Calculated properties

* WRh<sub>3</sub> (P6<sub>3</sub>/mmc), Mo replacing W (Mo<sub>W</sub>), 1 out of 6: DFT (r2SCAN) near-Fermi-level density of states (DOS, window half-width ≈ 0.4 eV) 0.704 states/eV per atom
* Ca<sub>4</sub>Ir<sub>4</sub>Ga<sub>2</sub>SiGe (I4mm): HSE12 average volume per atom 20.6 Å3/atom
* Co3Ga2Al (P4/mmm), neutral Al vacancy, 24-atom cell, from the pure elements: DFT-PBEsol formation enthalpy 3.17 eV
* Ag5Cu (P4/mmm): PET-OMat-S (machine-learned potential) (remark: without LO-TO splitting) highest optical phonon frequency at Γ 179 cm-1
* Sn4PbSe5S (C2/m): DFT (r2SCAN) ΔE<sub>f</sub> -0.42 eV atom⁻¹
* Ca<sub>2</sub>OPo (P4/nmm): hybrid DFT (HSE06) average volume per atom 24.0 Å3/atom
* C54 TiSi2 (Fddd), Ru substituting for Ti, 1 in 12: r²SCAN+SOC near-Fermi-level density of states (DOS, window half-width ≈ 0.4 eV) 0.311 states/eV per atom
* MgTaNi<sub>2</sub> (P4/mmm): vdW-DF near-Fermi-level density of states (DOS, window half-width ≈ 0.4 eV) 0.691 states/eV per atom
* Ba<sub>3</sub>Cr<sub>2</sub>O<sub>8</sub> (barium chromate(V)) (R-3m), Mn replacing Cr (Mn<sub>Cr</sub>), 1 out of 4: vdW-DF2 near-Fermi-level density of states (DOS, window half-width ≈ 0.4 eV) 0.338 states/eV per atom, spin polarization ratio near the Fermi energy 84.71 %, M<sub>tot</sub> per cell 5 μ_B, max. atomic spin moment m<sub>s</sub> 1.525 μ_B
* W<sub>3</sub>VS<sub>4</sub>Se<sub>4</sub> (P3m1), neutral S-site vacancy (v<sub>S</sub>) (site 2 of 4), 36 atoms/cell: PBEsol+DMFT largest long-lived d-shell local moment in the paramagnetic state 0.737 μ_B, largest equal-time local magnetic moment of any d shell 1.909 μ_B
* Pd<sub>3</sub>Se<sub>2</sub>(100) surface (Cmcm), 7.1 Å thick layer: hybrid DFT (HSE06) calculated E<sub>g</sub> 0.00 eV
* MgPt<sub>6</sub>Al (P4/mmm): vdW-DF-cx near-Fermi-level density of states (DOS, window half-width ≈ 0.4 eV) 0.677 states/eV per atom
* Nb2Pt3 (Immm), (001) surface, 14.2 Å film: hybrid DFT (HSE06) near-Fermi-level density of states (DOS, window half-width ≈ 0.2 eV) 0.822 states/eV per atom
* BaNb<sub>2</sub>O<sub>6</sub> (barium metaniobate) (C2/m): MACE-MPA-0 (machine-learned potential) average volume per atom 16.4 Å3/atom [experiment: BaNb2O6 (P21/c): volume 13.86 Å³/atom (diffraction)]
* Rb<sub>2</sub>CoI<sub>4</sub> (P2<sub>1</sub>/m): DFT (r2SCAN) max. atomic spin moment m<sub>s</sub> 2.490 μ_B
* anti-ThCr2Si2-type Gd<sub>2</sub>BiO<sub>2</sub>, F replacing O (F<sub>O</sub>), 10% F doping: hybrid DFT (HSE06) M<sub>tot</sub> per cell 70.01 μ_B, max. atomic spin moment m<sub>s</sub> 6.927 μ_B